Simulation summary

anti-Ruddlesden-Popper Ba4Bi2O
functional: HSE12+SOC
volume: 37.2 A^3/atom

TaP in No. 109, -1.2% uniaxial deformation along [001]
functional: HISS+SOC
volume: 15.4 A^3/atom

AsSI in No. 11
functional: PBEsol+D3(BJ)
volume: 26.3 A^3/atom

SbAsN2O2 in P1
functional: SevenNet-l3i5+D3(BJ) (machine-learned potential)
volume: 16.9 A^3/atom

AuCrS2 in R-3m, -2% biaxial strain in the (10-10) plane
functional: PET-OMat-S (machine-learned potential)
volume: 19.0 A^3/atom
experiment: unstrained AuCrS2 (R3m): volume 18.78 Å³/atom (diffraction)

Ga2STe2 in Cc
functional: r²SCAN
volume: 29.3 A^3/atom

RbCuSe in No. 139
functional: r²SCAN
volume: 36.6 A^3/atom

BaLiBSe3 in No. 12, at p = 6 GPa
functional: r²SCAN+D3(BJ)-ATM
volume: 21.5 A^3/atom

In3Al2P3As2 in No. 44
functional: r²SCANh
volume: 24.3 A^3/atom

Li2ZnSnSeTe3 in No. 8
functional: r²SCAN
volume: 29.4 A^3/atom

Cu3Ni3Sn2 in No. 69, (100)-plane biaxial strain: -1.5%
functional: r²SCAN
volume: 13.0 A^3/atom

TaTiSn2C4 in No. 156
functional: HSE
volume: 14.7 A^3/atom

AuTe2S in No. 8
functional: vdW-DF3-opt2
volume: 25.6 A^3/atom

CaCdCu4O6 in No. 25, (100)-plane biaxial strain: +1.5%
functional: HSE
volume: 12.4 A^3/atom

Mg2RuH6 in No. 225
functional: r²SCAN+D3(BJ)
volume: 7.8 A^3/atom

Ru3As7P5 in No. 1, +2% uniaxial deformation along [010]
functional: PET-MAD-S 1.6 (machine-learned potential)
volume: 17.9 A^3/atom

YAgPb2S4 in No. 10
functional: r²SCAN+rVV10+SOC
volume: 23.5 A^3/atom

Sr4SnSi2GeO12 in No. 1
functional: rigid-ion Morse (force field)
volume: 15.4 A^3/atom

Be2Si2P3Sb in No. 5
functional: LDA
volume: 17.8 A^3/atom

CaCu2Sn2 in No. 12, -1% uniaxial deformation along [001]
functional: r²SCAN
volume: 21.1 A^3/atom

InGa2AlN2As2 in No. 6, at p = 4 GPa
functional: PET-OMat-S (machine-learned potential)
volume: 17.2 A^3/atom

Sc2AlN3 in No. 71, -0.5% uniaxial deformation along [001]
functional: HSE
volume: 10.4 A^3/atom

GaTaO4 in Cmmm
functional: LDA
volume: 10.7 A^3/atom

zinc-blende CdTe in F-43m, -1% biaxial strain in the (111) plane
functional: WC
volume: 33.5 A^3/atom
experiment: unstrained CdTe (F-43m): volume 34.01 Å³/atom (diffraction)